formula & space group & case & method & remark & result & observed \\
\hline
ordered Ge$_{0.5}$Si$_{0.5}$O$_2$ & I4$_1$md & (110)-oriented surface, t$_{film}$ = 6.5 Å & PBE0 & - & calculated E$_g$ 5.61 eV & - \\
alpha-Al$_2$O$_3$ & R$\bar{3}$c & (0001)-oriented surface, t$_{film}$ = 4.3 Å & HSE06@PBE & - & calculated E$_g$ 5.06 eV & bulk Al2O3 (R-3c): band gap 9.0 eV \\
Cs$_2$Pb$_2$Sn$_2$O$_7$ & P$\bar{3}$ & - & MACE-MPA-0 (machine-learned potential) & - & V/N 24.4 A^3/atom & - \\
ordered BiSBr$_{0.75}$Cl$_{0.25}$ & Pm & - & PBE+D3(BJ) & - & hole conductivity effective mass (directional harmonic mean) 0.827 m0; mixing energy relative to BiSBr and BiSCl in the Pnma structure 1.387 meV/atom & - \\
GaAl$_2$As$_3$ & Imm2 & (010)-oriented surface, t$_{film}$ = 18.1 Å & PBEsol & - & E$_{vac}$ − E$_{VBM}$ 5.18 eV & - \\
AuCuAl$_4$ & Cccm & neutral Al antisite on the Cu site (Al$_{\mathrm{Cu}}$), 36-atom supercell, elemental reference states & WC & doubtful: it includes the strain energy of another functional's geometry & energy of formation 0.58 eV & - \\
BaPbSn2O6 & I-42m & (100) surface, 11.7 Å film & PET-OMat-S (machine-learned potential) & - & γ$_{surf}$ 0.91 J/m2 & - \\
TiTaC$_2$ & P4/mmm & Mn dopant on a Ti site (Mn$_{\mathrm{Ti}}$), 1 out of 8 & PBEsol & - & density of states N(E) averaged over approximately E$_F$ ± 0.4 eV 0.344 states/eV per atom; spin polarization near the Fermi level 0.88 %; net magnetic moment of the simulation cell (spin only) 1.417 μB; largest atomic spin magnetic moment 1.811 μB & - \\